{"compound": "Hg2CdSeS2", "space_group": "Cmc21", "method": "r2SCAN", "bulk elastic modulus [GPa]": 56}
{"compound": "CeIrSi3", "space_group": "I4mm", "method": "r2SCAN", "bulk elastic modulus [GPa]": 129}
{"compound": "tungsten cobalt silicide (WCoSi)", "space_group": "Pnma", "method": "r2SCAN", "bulk elastic modulus [GPa]": 274}
{"compound": "Ti-Mo compound TiMo8", "space_group": "I4/mmm", "method": "r2SCAN", "bulk elastic modulus [GPa]": 252}
{"compound": "SbB3O6", "space_group": "C2", "method": "r2SCAN", "bulk elastic modulus [GPa]": 59}
{"compound": "titanium germanide (TiGe)", "space_group": "Pnma", "method": "PBEsol", "bulk elastic modulus [GPa]": 139}
{"compound": "calcium lead molybdenum oxide (Ca7PbMo8O32)", "space_group": "I-4", "method": "r2SCAN", "bulk elastic modulus [GPa]": 82}
{"compound": "yttrium cobalt germanide (Y2Co3Ge5)", "space_group": "Ibam", "method": "r2SCAN", "bulk elastic modulus [GPa]": 123}
{"compound": "barium yttrium iron oxide (BaYFe2O5)", "space_group": "Pmma", "method": "r2SCAN+U", "bulk elastic modulus [GPa]": 141}
{"compound": "ZnIn2SnSb4", "space_group": "I-42m", "method": "r2SCAN+rVV10", "bulk elastic modulus [GPa]": 48}
{"compound": "hafnium nitride (Hf5N4)", "space_group": "P-3m1", "system": "non-spin-polarized", "method": "r2SCAN", "bulk elastic modulus [GPa]": 245}
{"compound": "Al2CrF9", "space_group": "P-3m1", "method": "r2SCAN+U", "bulk elastic modulus [GPa]": 132}
{"compound": "Pr3P2Se", "space_group": "P-3m1", "method": "r2SCAN", "bulk elastic modulus [GPa]": 78}
{"compound": "molybdenum gallium carbide (Mo2Ga2C)", "space_group": "P63/mmc", "method": "PBEsol", "bulk elastic modulus [GPa]": 167, "experiment": "bulk modulus = 139 GPa (synchrotron X-ray diffraction in a diamond anvil cell)"}
{"compound": "Cu24Ti3IrMo4Se32", "space_group": "Cm", "method": "r2SCAN", "bulk elastic modulus [GPa]": 37}
{"compound": "LaAlTeO6", "space_group": "P-31c", "method": "r2SCAN", "bulk elastic modulus [GPa]": 150}
{"compound": "Y4GeS3", "space_group": "I4/mmm", "method": "r2SCAN+rVV10", "bulk elastic modulus [GPa]": 92}
{"compound": "vanadium chromium carbide (V2Cr2C3)", "space_group": "Cmcm", "method": "r2SCAN", "bulk elastic modulus [GPa]": 249}
{"compound": "Ag2MgGeTe4", "space_group": "I-42m", "method": "r2SCAN", "bulk elastic modulus [GPa]": 42}
{"compound": "spinel CdCr2Se4", "space_group": "Fd-3m", "method": "r2SCAN+U", "bulk elastic modulus [GPa]": 71, "experiment": "bulk modulus = 81 GPa (powder, 300 K, synchrotron XRD in helium)"}
{"compound": "Rb6OBr4", "space_group": "R-3c", "method": "r2SCAN", "bulk elastic modulus [GPa]": 13}
{"compound": "La-Ni-Sn compound LaNiSn2", "space_group": "Cmcm", "method": "r2SCAN+rVV10", "bulk elastic modulus [GPa]": 86}
{"compound": "Ag3GeP7", "space_group": "P21/m", "method": "r2SCAN", "bulk elastic modulus [GPa]": 76}
{"compound": "CoZn15Sn16Sb16As16", "space_group": "P1", "method": "r2SCAN+rVV10", "bulk elastic modulus [GPa]": 57}
{"compound": "lithium iron nitride", "space_group": "Ibam", "method": "r2SCAN", "bulk elastic modulus [GPa]": 94}
{"compound": "GeIrTe", "space_group": "Pbca", "method": "r2SCAN", "bulk elastic modulus [GPa]": 137}
{"compound": "Ni2InSbO6", "space_group": "R3", "method": "r2SCAN+rVV10", "bulk elastic modulus [GPa]": 192}
{"compound": "MgNi2", "space_group": "Fd-3m", "method": "r2SCAN+rVV10", "bulk elastic modulus [GPa]": 142}
{"compound": "monoclinic vanadium(III) oxide", "method": "r2SCAN+U+rVV10", "bulk elastic modulus [GPa]": 221, "experiment": "V2O3 (R-3c): bulk modulus = 175 GPa (powder, X-ray diffraction under hydrostatic compression)"}
{"compound": "lead gallium iodide (PbGa2I6)", "space_group": "R3", "method": "r2SCAN+rVV10", "bulk elastic modulus [GPa]": 11}
{"compound": "zirconium niobium carbide (ZrNb3C4)", "space_group": "Cmmm", "method": "r2SCAN", "bulk elastic modulus [GPa]": 291}
{"compound": "Na7Sr8Mn8TlH48", "space_group": "Imm2", "method": "r2SCAN", "bulk elastic modulus [GPa]": 35}